Computed values

[PBEsol] AuCrTe2 (space group P-3m1): computed band gap = 0.00 eV
[LDA] RhMo2 (space group #225): computed band gap = 0.00 eV
[WC] SnS2, ultrathin sheet, +0.8% uniaxial strain along the shortest lattice vector: computed band gap = 1.49 eV
[rSCAN] ordered Ge0.5Si0.5C (space group #25): computed band gap = 0.00 eV
[mBJ] ordered In0.25Ga0.75N (space group #156), ε_[0001] = -2%, uniaxial: computed band gap = 1.94 eV; vs observed: In0.25Ga0.75N (alloy, wurtzite, P63mc): band gap 2.71 eV (film, spectroscopic ellipsometry)
[BLYP] SnCd2GeO6 (space group #146), pressure: 8 GPa: computed band gap = 1.11 eV
[GW (G0W0@PBE)] Sn2Ge2SeS2Te (space group #6), ε_[001] = +1.6%, uniaxial: computed band gap = 0.63 eV
[GW (G0W0@PBE)] T2-MgAl2C2 (space group P-3m1), +2.4% biaxial strain in the (0001) plane: computed band gap = 2.20 eV
[HSE06@PBE] GaInSSe (space group #160): computed band gap = 1.20 eV
[rSCAN] W2S3Te (space group P3m1): computed band gap = 0.53 eV
[WC] Sn2Nb (space group #70), +1% [010] uniaxial strain, lateral dimensions fixed: computed band gap = 0.00 eV; vs observed: unstrained Sn2Nb (Fddd): band gap 0 eV (a metal, no gap)
[GW (G0W0@PBE)] WZ InP, +2% isotropic strain within the (0001) plane: computed band gap = 1.18 eV; vs observed: InP (P63mc): band gap 1.42 eV (nanostructure, 300 K, photoluminescence)
[PBEsol0] GeSi2N4 (space group #11): computed band gap = 5.82 eV
[HSE06@PBE] ordered ZnS0.5Se0.5 (space group #216): computed band gap = 2.67 eV
[PBEsol] Ga8PAs6Sb (space group #25), keeping the In8PAs6Sb lattice: computed band gap = 0.00 eV
[HSE06@PBE] Sn2HfPb3O9 (space group #123), pressure: 10 GPa: computed band gap = 3.81 eV